| formula | space group | system | functional | remark | result | experiment |
|---|---|---|---|---|---|---|
| InAlPBi | R3m | - | GGA-PBEsol | without LO-TO splitting | highest phonon wavenumber at q = 0 (without LO–TO splitting) 403 cm⁻¹ | - |
| ordered GeS0.25Se0.625Te0.125 | No. 6 | +2% uniaxial strain along [100] | r²SCAN | - | electron effective mass 0.26 m_e | - |
| MoS2 | - | 2D sheet | GGA-PBE | - | E_vac − E_CBM 4.30 eV | - |
| ordered Sn0.375Si0.625 | No. 156 | - | r²SCAN | - | density ρ 4.074 g/cm3; average nearest-neighbor distance ⟨dNN⟩ 2.490 Å; length of lattice vector a 4.132 Å; cell length c 13.69 Å; mean Sn-site bond distance (CN = 4) 2.575 Å | - |
| Cd3PbS3Se | No. 156 | - | r²SCAN | - | hole conductivity effective mass (directional harmonic mean) 0.467 m_e | - |
| MgZrO3 | No. 38 | - | DFT-LDA | - | lowest zone-center optical phonon frequency (negative if imaginary) -155.3 cm⁻¹ | - |
| Sr2HfSnO6 | No. 87 | - | HSE06@PBE | - | calculated direct band gap 5.600 eV | - |
| BiAlO3 | No. 194 | - | HSE06@PBE | - | calculated direct band gap 2.830 eV | - |
| LiLu4AlS8 | No. 216 | - | GGA-PBE | - | electron effective mass 0.41 m_e | - |
| ordered HfRuAs0.5P0.5 | No. 174 | - | SevenNet-0 (machine-learned potential) | - | second-order elastic constant C44 40.16 GPa | - |
| TiFe5Co6 | No. 10 | - | EAM (force field) | - | lowest zone-center optical phonon frequency (negative if imaginary) 81.49 cm⁻¹ | - |
| MgSiSb2 | No. 166 | - | r²SCAN | doubtful: it includes the strain energy of another functional's geometry | energy difference ΔE with respect to the Pna21 phase 191.4 meV/atom | - |
| rock-salt AgCl | Fm-3m | -0.8% uniaxial strain along [001] | GGA-PBE | - | density ρ 5.411 g/cm3; average nearest-neighbor distance ⟨dNN⟩ 2.780 Å; shortest Ag nearest-neighbour distance 2.780 Å; distance from Ag to its farthest first-shell neighbor 2.812 Å; mean transverse strain ε_trans 0.343 % | unstrained AgCl (Fm-3m): density = 5.56 g/cm³ (single crystal, 293 K) |
| SnSi2Ge3 | No. 119 | -1.5% biaxial strain in the (001) plane | GFN1-xTB (tight binding) | - | lowest zone-center optical phonon frequency (negative if imaginary) 43.13 cm⁻¹ | - |
| Sn2SiGe3 | No. 156 | - | DFT-LDA | - | density of states N(E) averaged over approximately EF ± 0.2 eV 0.063 states/eV per atom | - |
| Mg3Hf2O7 | No. 36 | +4.5% biaxial strain in the (001) plane, other dimensions held | GGA-PBEsol | - | electron effective mass 0.37 m_e | - |
| CdZn2O3 | Cm | -1% uniaxial strain along [010] | GGA-PBEsol | - | distance from Zn to its farthest first-shell neighbor 2.036 Å; mean transverse strain ε_trans 0.372 % | - |
| Sr2LaTaO6 | No. 25 | - | HSE06@PBE | - | calculated direct band gap 4.233 eV | - |
| Cu3Au-type Pt3In | - | - | GGA-PBE | - | second-order elastic constant C44 85.42 GPa; Poisson's ratio νH in the Hill approximation 0.347; longitudinal sound velocity vl (polycrystalline) 4.076 km/s; transverse elastic wave velocity in the polycrystal 1.975 km/s; Debye temperature from elastic constants 258.6 K | Debye temperature = 272 K (Cu3Au type, calorimetric, extrapolated to 0 K) |
| PbCdTe2 | No. 140 | - | GGA-PBE | - | formation enthalpy -0.29 eV per atom | - |
| Li3CrS4 | No. 215 | - | r²SCAN | - | atomic volume 25.6 Å³/atom | - |
| TaMoN2 | No. 156 | - | GGA-PBE | - | density ρ 10.00 g/cm3; average nearest-neighbor distance ⟨dNN⟩ 1.972 Å; length of lattice vector a 3.107 Å; cell length c 12.11 Å; mean Mo-site bond distance (CN = 4) 2.039 Å | - |
| Cr3Co3Ge2 | No. 187 | - | GGA-PBEsol | - | density of states N(E) averaged over approximately EF ± 0.2 eV 1.178 states/eV per atom | - |
| Cd2Hg3Se2Te3 | Imm2 | +3% biaxial strain in the (001) plane | GGA-PBEsol | - | distance from Se to its farthest first-shell neighbor 2.717 Å; lattice strain perpendicular to the (001) planes -4.457 % | - |
| ordered Ba0.5Sr0.5Mg2Bi2 | No. 164 | +1.2% uniaxial strain along [1-100] | GGA-PBE | - | hole conductivity effective mass (directional harmonic mean) 0.079 m_e; total energy per atom referenced to zero strain 0.760 meV/atom; uniaxial stress (tension positive) 0.611 GPa | - |
| NbCoSn | No. 216 | -0.75% biaxial strain in the (001) plane | PET-OMat-S+D3(BJ) (machine-learned potential) | - | atomic volume 17.1 Å³/atom | unstrained NbCoSn (F-43m): volume = 17.57 Å³/atom (diffraction) |
| rhombohedral Al4C3 | R-3m | +3% uniaxial strain along [0001] | GGA-PBEsol | - | lowest zone-center optical phonon frequency (negative if imaginary) 166.2 cm⁻¹ | - |
| Hf4Al2CN | P-3m1 | +1.5% biaxial strain in the (0001) plane, other dimensions held | PET-MAD-S 1.6 (machine-learned potential) | - | total energy per atom referenced to zero strain 7.550 meV/atom; avg. in-plane stress (+ = tension) 4.871 GPa | - |
| Cs6CuAgO2 | No. 187 | -1.5% biaxial strain in the (0001) plane | HSE | doubtful: the k-points may have missed a band edge, or a crossing of bands | calculated band gap Eg 2.30 eV | - |
| cubic BP | - | - | rev-vdW-DF2 | - | bulk modulus K 164 GPa | bulk modulus = 170 GPa (zincblende) |
| Hg3Zn | I4/mmm | - | GGA-PBEsol | - | calculated band gap Eg 0.00 eV | - |
| Mg2Hg2TeSe3 | R3m | - | PBE0 | - | calculated direct band gap 1.475 eV | - |